hexagonal La2O3 [P-3m1], +3% uniaxial strain along [11-20], other dimensions held by DFT (PBEsol) (remark: without LO-TO splitting) → highest-frequency Γ mode without LO–TO splitting 429 cm-1; vs lab value: unstrained La2O3 (P-3m1): highest zone-centre phonon = 408 cm⁻¹ (single crystal, Raman spectroscopy)
Co4GeSi3 [R3], +1% uniaxial strain along [0001] by DFT (PBEsol) (remark: without LO-TO splitting) → highest-frequency Γ mode without LO–TO splitting 426 cm-1
paraguanajuatite (bismuth selenide), biaxially strained by +3% in the (0001) plane by PBE+D3(BJ) (remark: without LO-TO splitting) → highest-frequency Γ mode without LO–TO splitting 168 cm-1; vs lab value: unstrained Bi2Se3 (rhombohedral tetradymite, R-3m): highest zone-centre phonon = 178.2 cm⁻¹ (single crystal, 10 K, Raman scattering)
Fe₂PtNi [P2/m, No. 10] by DFT (PBE) (remark: without LO-TO splitting) → highest-frequency Γ mode without LO–TO splitting 264 cm-1